{"compound": "orthorhombic CrGe2SeS2", "space_group": "Immm, no. 71", "method": "DFT-LDA", "computed band gap [eV]": 0.00}
{"compound": "β-AlGaO3", "space_group": "C2/m, no. 12", "method": "HSE06@PBE", "computed band gap [eV]": 4.76, "measured": "AlGaO3 (alloy, R-3c): band gap 6.45 eV (film, XPS energy-loss onset)"}
{"compound": "orthorhombic yttrium scandium nitride (YSc2N3)", "space_group": "Immm, no. 71", "system": "(010)-oriented surface, 7.0 Å slab", "method": "revPBE", "computed band gap [eV]": 0.23}
{"compound": "rhombohedral scandium bismuth aluminum oxide (ScBi2AlO6)", "space_group": "R3, no. 146", "method": "HSE06 hybrid DFT", "computed band gap [eV]": 2.75}
{"compound": "monoclinic manganese niobium vanadium oxide (Mn2NbVO7)", "space_group": "Cm, no. 8", "method": "DFT (PBEsol)", "computed band gap [eV]": 0.44}
{"compound": "luzonite AlGa3As4", "space_group": "P-43m", "method": "GW (G0W0 from PBEsol)", "computed band gap [eV]": 1.24, "measured": "Ga0.75Al0.25As (alloy, F-43m): band gap 1.81 eV (film, 300 K, direct, reflectivity)"}
{"compound": "tetragonal WGeSi(100)", "space_group": "I4mm, no. 107", "system": "9.9 Å slab", "method": "DFT-LDA", "computed band gap [eV]": 0.00}
{"compound": "LaYSc2O6", "space_group": "Cm", "system": "(010) surface, 3.5 Å film", "method": "TPSS", "computed band gap [eV]": 3.11}
{"compound": "CuPt-ordered In0.5Al0.5P", "space_group": "R3m, no. 160", "method": "HSE06@PBE", "computed band gap [eV]": 2.05, "measured": "In0.5Al0.5P (alloy, F-43m): smallest direct gap 2.61 eV (film, 6e+17 carriers per cm³, p-type cladding layer in laser structure, photoreflectance)"}
{"compound": "CoFe", "system": "(100) film, about 8 Å thick, with Pt for the outermost Fe", "method": "PBE+rVV10L", "computed band gap [eV]": 0.00}
{"compound": "rhombohedral ordered Cs0.25K0.75Cl(11-20)", "space_group": "R-3m, no. 166", "system": "9.2 Å slab", "method": "WC", "computed band gap [eV]": 4.69}
{"compound": "rhombohedral GeBi2Te4", "space_group": "R-3m, no. 166", "system": "two-dimensional structure, number of layers: 1", "method": "rev-vdW-DF2", "computed band gap [eV]": 0.99, "measured": "bulk GeBi2Te4 (R-3m): band gap 0.2 eV"}
{"compound": "beta-Si3N4", "space_group": "P63/m", "system": "(0001) surface, 4.4 Å film", "method": "DFT (PBEsol)", "computed band gap [eV]": 1.12, "measured": "bulk Si3N4 (amorphous): band gap 5.0 eV (approximate value)"}
{"compound": "cubic ordered Na0.25Li0.75Cl", "space_group": "Pm-3m, no. 221", "method": "GW (G0W0 from PBE)", "computed band gap [eV]": 8.57}
{"compound": "trigonal Ni-Cu-In compound NiCuIn", "space_group": "P3m1, no. 156", "method": "DFT (PBE)", "computed band gap [eV]": 0.00}
{"compound": "cubic ordered K0.5Na0.5Ta0.5Nb0.5O3", "space_group": "F-43m, no. 216", "method": "HSE06@PBE", "computed band gap [eV]": 3.67}
{"compound": "orthorhombic ScNaKCsF6", "space_group": "Pmmm, no. 47", "method": "DFT-LDA", "computed band gap [eV]": 4.62}
{"compound": "C", "space_group": "Fd-3m", "system": "(110) surface, 16.4 Å film, hydrogen-capped", "method": "rSCAN", "computed band gap [eV]": 2.37, "measured": "bulk C (diamond, Fd-3m): band gap 5.6 eV (0 K)"}
{"compound": "monoclinic ordered SrHf0.5Zr0.5O3", "space_group": "C2/m, no. 12", "method": "MS2", "computed band gap [eV]": 3.99}
{"compound": "rhombohedral ordered Ta0.5Nb0.5C(10-10)", "space_group": "R-3m, no. 166", "system": "3.6 Å slab", "method": "DFT (PBEsol)", "computed band gap [eV]": 0.00}
{"compound": "orthorhombic ordered Sn0.5Si0.5O2", "space_group": "C222_1, no. 20", "method": "PBE0@PBE", "computed band gap [eV]": 5.53}
{"compound": "tetragonal Na2K2OICl", "space_group": "I4mm, no. 107", "method": "DFT (PBEsol)", "remark": "doubtful: it relaxed to a cell whose proportions differ from the given one's by over 8%", "computed band gap [eV]": 1.32}
{"compound": "Ni6Al7In2", "space_group": "R3", "method": "DFT (PBEsol)", "computed band gap [eV]": 0.00}
{"compound": "rhombohedral AuSbTe2(11-20)", "space_group": "R3m, no. 160", "system": "6.2 Å slab", "method": "RPBE", "computed band gap [eV]": 0.00}
{"compound": "monoclinic ordered Hf0.5Ti0.5O2(100)", "space_group": "C2/m, no. 12", "system": "6.0 Å slab", "method": "DFT (PBEsol)", "computed band gap [eV]": 3.75, "measured": "Hf0.5Ti0.5O2 (orthorhombic, Pbcn): optical gap 3.42 eV (film, annealed, indirect allowed transition, XPS Hf:Ti 0.38:0.62, optical absorption)"}
{"compound": "BiSbSe2Te", "space_group": "R3m", "system": "sheet, 2 layers", "method": "PBE+D3(BJ)", "computed band gap [eV]": 0.57, "measured": "bulk BiSbSe2Te (tetradymite solid solution, R-3m): band gap 0.3 eV (77 K, scanning tunneling spectroscopy)"}
{"compound": "zinc-blende GaN", "space_group": "F-43m", "system": "(110) surface, 7.9 Å film", "method": "DFT (PBE)", "computed band gap [eV]": 1.60, "measured": "bulk GaN (zincblende, F-43m): band gap 3.3 eV (0 K)"}
{"compound": "Pd-Au compound PdAu2", "system": "(001)-cut slab, ~12 Å thick, outermost Au replaced by Ag", "method": "r2SCAN+SOC", "computed band gap [eV]": 0.00}
{"compound": "CdHgSSe", "space_group": "P3m1", "system": "(11-20) surface, 4.2 Å film", "method": "revPBE", "computed band gap [eV]": 2.11}
{"compound": "orthorhombic Sr-Pd-Pt compound SrPd3Pt2", "space_group": "Cmmm, no. 65", "method": "DFT (PBEsol)", "computed band gap [eV]": 0.00}
{"compound": "NaYS2", "space_group": "R-3m", "system": "(11-20) surface, 8.0 Å film", "method": "HSE06@PBE", "computed band gap [eV]": 3.58, "measured": "NaYS2 (R-3m): band gap 4.01 eV (doped, band edge in photoluminescence excitation)"}
{"compound": "monoclinic Ni-Cu-Al compound NiCuAl", "space_group": "Cm, no. 8", "method": "AM05", "computed band gap [eV]": 0.00}